{"formula": "HfScTa2Ga2", "sg": "Imma", "xc": "DFT-HSE06", "density of states within about 0.4 eV of the Fermi level [states/eV per atom]": 0.533, "highest zone-centre vibration of the computed cell [cm⁻¹]": 235.1}
{"formula": "niobium(IV) selenide (NbSe2)", "sg": "R-3m", "xc": "rVV10", "density of states within about 0.4 eV of the Fermi level [states/eV per atom]": 0.575, "highest zone-centre vibration of the computed cell [cm⁻¹]": 290.9}
{"formula": "Sr4Au4Bi3Sb", "sg": "P-43m", "xc": "r2SCAN+SOC", "remark": "doubtful", "density of states within about 0.4 eV of the Fermi level [states/eV per atom]": 0.147}
{"formula": "FeCo5Al3Si3", "sg": "Imm2", "xc": "DFT-PBEsol", "density of states within about 0.4 eV of the Fermi level [states/eV per atom]": 0.519, "spin polarisation near the Fermi level [%]": 21.79, "shear modulus (Hill average) [GPa]": 105.4, "Young's modulus (Hill average) [GPa]": 273.3, "highest zone-centre vibration of the computed cell [cm⁻¹]": 406.0, "largest spin moment on one atom [μB]": 0.547}
{"formula": "alpha-Zr", "sg": "P63/mmc", "xc": "DFT-PBEsol", "density of states within about 0.4 eV of the Fermi level [states/eV per atom]": 1.188, "Drude plasma energy (mean over directions) [eV]": 4.143, "Drude plasma energy (in the basal plane) [eV]": 3.957, "Drude plasma energy (along c) [eV]": 4.491, "resistivity times mean free path, ρλ (mean over directions) [10⁻¹⁶ Ω m²]": 12.53, "resistivity times mean free path, ρλ (in the basal plane) [10⁻¹⁶ Ω m²]": 15.05}
{"formula": "LaMn2Ge2", "sg": "Fmmm", "xc": "r2SCAN+rVV10", "density of states within about 0.4 eV of the Fermi level [states/eV per atom]": 0.489, "spin polarisation near the Fermi level [%]": -46.63, "largest spin moment on one atom [μB]": 3.978, "lab value": "LaMn2Ge2 (I4/mmm): ordered moment = 3.13 μB (for Mn, roughly, the total of in-plane spiral and ferromagnetic components, at 28 K, by neutron diffraction, on a powder)"}
{"formula": "Fe2RhAu", "sg": "C2/m", "xc": "optB86b-vdW", "density of states within about 0.4 eV of the Fermi level [states/eV per atom]": 0.879, "spin polarisation near the Fermi level [%]": -40.50, "largest spin moment on one atom [μB]": 2.896}
{"formula": "VCr2S6", "sg": "P-31m", "xc": "r2SCAN+SOC", "density of states within about 0.4 eV of the Fermi level [states/eV per atom]": 0.467, "largest spin moment on one atom [μB]": 2.745, "largest orbital moment on one atom, in size [μB]": 0.029}
{"formula": "ZrTi2CuIn2", "sg": "I4/mmm", "xc": "HISS", "density of states within about 0.4 eV of the Fermi level [states/eV per atom]": 0.487}
{"formula": "AgNi4Sn", "sg": "F-43m", "xc": "DFT-HSE06", "density of states within about 0.4 eV of the Fermi level [states/eV per atom]": 0.634}
{"formula": "InGeSb", "sg": "P3m1", "xc": "DFT (LDA)", "density of states within about 0.4 eV of the Fermi level [states/eV per atom]": 0.364}
{"formula": "Rh3Pt3Au2Zn4", "sg": "I4/mmm", "case": "-2.4% strain applied along the [001] axis", "xc": "r2SCAN+SOC", "density of states within about 0.4 eV of the Fermi level [states/eV per atom]": 0.650}
{"formula": "zirconium digermanide (ZrGe2)", "sg": "P21/m", "xc": "r2SCAN+SOC", "density of states within about 0.4 eV of the Fermi level [states/eV per atom]": 0.279}
{"formula": "Mg4Ag3PtSb4", "sg": "P-43m", "xc": "r2SCAN-L", "density of states within about 0.4 eV of the Fermi level [states/eV per atom]": 0.226}
{"formula": "HfZrTiN3", "sg": "P-3m1", "xc": "HSEsol", "density of states within about 0.4 eV of the Fermi level [states/eV per atom]": 0.290}
{"formula": "HfNi2Ga", "sg": "Immm", "xc": "DFT-PBEsol", "density of states within about 0.4 eV of the Fermi level [states/eV per atom]": 0.649, "highest zone-centre vibration of the computed cell [cm⁻¹]": 205.3}